Simulation summary

We ran DFT (PBEsol) on Hf2MnO3 (#190) and found that its volume is 11.8 Å³/atom. When the (100) surface of Ca2NbN3 (C2/c) (9.2 Å film) is calculated with vdW-DF3-opt2, the computed Eg is 1.52 eV. We ran MACE-MPA-0 (machine-learned potential) on Rh2CoAl (P3m1) and found that its Hill-averaged shear modulus GH is 82.43 GPa, its Young's modulus (Voigt–Reuss–Hill average) is 214.6 GPa, its elastic stiffness constant C11 is 299.6 GPa, its elastic stiffness constant C12 is 123.6 GPa, its elastic stiffness constant C13 is 108.7 GPa and its elastic stiffness constant C33 is 345.8 GPa. We ran HSEsol on a neutral indium-on-gallium antisite (In_Ga) in famatinite-type In3GaAs4 (32-atom cell) and found that its computed largest Eg near the Fermi energy is 0.468 eV and its computed HOMO-LUMO gap is 0.468 eV. Measurements on undoped In0.75Ga0.25As (alloy, F-43m) find a band gap of 0.57 eV (12 K, band-to-band photoluminescence peak). When a sheet of SbSe2 (R-3m) (4 layers) is calculated with rVV10, the energy of cleavage is 0.46 J/m2. When a (100) slab of Al5P2Sb3 (#44) (8.3 Å film) is calculated with DFT (r2SCAN), the computed Eg is 1.36 eV. When Rb2LaOsO6 (#225) is calculated with hybrid DFT (HSE06) (remark: doubtful: it includes the strain energy of another functional's geometry), the E_form is -1.78 eV per atom. We ran DFT (r2SCAN) on tellurium-site chlorine (Cl_Te) (site 1 of 2) in Cd7S2Se3Te2 (#8) (1 in 6) and found that its a-axis length is 7.558 Å, its b-axis length is 4.362 Å, its unit cell dimension c is 25.22 Å, its mean dopant–neighbour distance over the 4 closest atoms is 2.820 Å and its volumetric strain based on volume per atom is 0.060 %. When a neutral N vacancy (site 2 of 3) in Hf6NbC4N3 (Cm) (42-atom cell, from the pure elements) is calculated with DFT (r2SCAN) (remark: doubtful: it includes the strain energy of another functional's geometry), the defect formation energy is 2.63 eV. When yttrium-site vanadium in YB4 (#127) (1 in 8) is calculated with DFT (r2SCAN), the N(E) within ~0.4 eV of EF is 0.166 states/eV per atom, the total magnetic moment per cell is 0.008 μB and the largest local spin magnetic moment μ_spin is 0.021 μB. We ran DFT (r2SCAN) on As substituting for Al in V3Al (Pm-3n) (1 in 8) and found that its ΔE_sub is -1.40 eV. We ran hybrid DFT (HSE06) on a (100) slab of Ga5N2P3 (#44) (3.6 Å film) and found that its mean nearest-neighbour distance is 2.025 Å, its z_max − z_min of the slab's atomic positions is 3.052 Å and its smallest interatomic separation is 1.842 Å. When a (110) slab of Pt2Ni3 (#139) (7.6 Å film) is calculated with DFT (r2SCAN), the WF is 5.17 eV. When TaNb4VC3 (#1) is calculated with DFT (PBEsol), the N(E) within ~0.4 eV of EF is 0.455 states/eV per atom. When a (11-20) slab of BaPdNiGa (#160) (8.6 Å film) is calculated with DFT (LDA) (remark: doubtful: it includes the strain energy of another functional's geometry), the surface energy σ is 1.23 J/m2. When a (001) slab of TaNb11 (#71) (14.8 Å film) is calculated with DFT (r2SCAN), the surface energy σ is 2.43 J/m2. We ran BEEF-vdW on CaNi2Ga2 (#139) and found that its N(E) within ~0.4 eV of EF is 0.595 states/eV per atom. When Ta5W4 (#139) is calculated with DFT (r2SCAN), the a-axis length is 9.729 Å, the unit cell dimension c is 3.225 Å, the crystallographic density Dx is 17.84 g cm⁻³, the mean nearest-neighbour distance is 2.767 Å and the smallest interatomic separation is 2.750 Å. When CuAu2Te4 (#12) is calculated with DFT (PBEsol), the a-axis length is 12.86 Å, the b-axis length is 4.240 Å and the unit cell dimension c is 7.372 Å. We ran r²SCAN+D3(BJ) on niobium-site tantalum (Ta_Nb) in 3R-NbSe2 (14.3% Ta) and found that its a-axis length is 3.457 Å, its unit cell dimension c is 19.21 Å, its mean dopant–neighbour distance over the 6 closest atoms is 2.582 Å and its volumetric strain based on volume per atom is 0.222 %. We ran GAM on a (0001) slab of La2Pd6B (#164) (10.6 Å film) and found that its WF is 3.55 eV. We ran DFT (PBEsol) on Zn8Se4TeS3 (#160) and found that its electron effective mass is 0.12 m_0. When an atomically thin sheet of W3S4Te2 (#8) (2 layers) is calculated with HLE16 (remark: doubtful), the electron affinity (EA) is 4.37 eV. When the (001) surface of γ-LiFeO2 (I41/amd) (6.1 Å film) is calculated with DFT (PBEsol), the net magnetic moment μ is 0.93 Bohr magnetons per atom.